DFT (PBE) gives Hg5Ga2Te8 [#115] a volume of 35.9 Å³ per atom. r2SCAN meta-GGA gives Ca2NdMg4Ge4 [#44] a volume of 22.6 Å³ per atom. r²SCAN+rVV10 predicts that Na2SnCl6 [R-3] has a volume of 25.3 Å³ per atom. r2SCAN meta-GGA predicts that Mg(BF4)2 [#148] has a volume of 12.4 Å³ per atom. r2SCAN meta-GGA gives LaNdPt2InSnGe2 [#71] a volume of 22.5 Å³ per atom. r²SCAN+rVV10 predicts that CsIr2Si2 [#139] has a volume of 23.6 Å³ per atom. r2SCAN meta-GGA predicts that Sr3YCoO6 [R-3c] has a volume of 13.7 Å³ per atom. DFT (PBE) gives B2 SmRh (non-spin-polarized) a volume of 21.4 Å³ per atom. In experiments on SmRh (Pm-3m), the volume is 20.82 Å³/atom (diffraction). r2SCAN meta-GGA predicts that Cu3Ga [#59] has a volume of 12.1 Å³ per atom. r2SCAN meta-GGA gives MgNbF6 [#148] a volume of 14.7 Å³ per atom. r2SCAN meta-GGA gives Ra2Sc2O5 [I4/mmm] (no spin) a volume of 16.9 Å³ per atom. r²SCAN+rVV10 predicts that Y2Ni2I [R-3m] has a volume of 23.0 Å³ per atom. r²SCAN+rVV10 predicts that Bi2NF3 [C2] (no spin) has a volume of 16.0 Å³ per atom. DFT (PBE) gives ThSn2 [#63] a volume of 28.6 Å³ per atom. When it is measured, the volume is 27.79 Å³/atom (diffraction). r2SCAN meta-GGA predicts that AgBiW2O8 [#82] has a volume of 13.5 Å³ per atom. vdW-DF3-opt2 gives GeS [#29] a volume of 20.8 Å³ per atom. Experimentally, GeS (Pnma) has a volume of 20.48 Å³/atom (diffraction).